Calculated properties

At the r²SCAN level, Na4Sc3AlO8 (space group R-3m) shows an average volume per atom of 11.1 Å3/atom. Experimentally, K2NaZn2H5C4O14 (P21/c) has a volume of 10.71 Å³/atom (diffraction). According to r2SCAN+rVV10, K2NaZn2H5C4O14 (space group P21/c) has an average volume per atom of 10.3 Å3/atom. According to r2SCAN+U, CrPO2 (space group P2/c) has an average volume per atom of 11.1 Å3/atom. According to r2SCAN+rVV10, C17H17N3O2 (space group Pc) has an average volume per atom of 9.0 Å3/atom. According to r²SCAN, Y6CoIn2 (space group Fm-3m) has an average volume per atom of 28.2 Å3/atom. As measured, (NH4)2Mg(SO4)2·6H2O (P21/c) has a volume of 9.06 Å³/atom (diffraction). At the r2SCAN+rVV10 level, (NH4)2Mg(SO4)2·6H2O (space group P21/c) shows an average volume per atom of 8.6 Å3/atom. According to r²SCAN, Mg11Cu4In9 (space group Cmmm) has an average volume per atom of 20.4 Å3/atom. According to r2SCAN+rVV10, ZrP2Se7 (space group Fddd) has an average volume per atom of 27.5 Å3/atom. At the r²SCAN level, RhAuSn2 (space group P-3m1) shows an average volume per atom of 20.6 Å3/atom. At the r²SCAN level, Sr5Mg19Ge12 (space group P-62m) shows an average volume per atom of 22.5 Å3/atom. Experiment gives Ba4Fe3S6F4 (Pnma) a volume of 21.15 Å³/atom (293 K, diffraction). According to r²SCAN, Ba4Fe3S6F4 (space group Pnma) has an average volume per atom of 21.2 Å3/atom. At the r²SCAN level, La3CoIn3Ge2 (space group P-62m) shows an average volume per atom of 24.4 Å3/atom.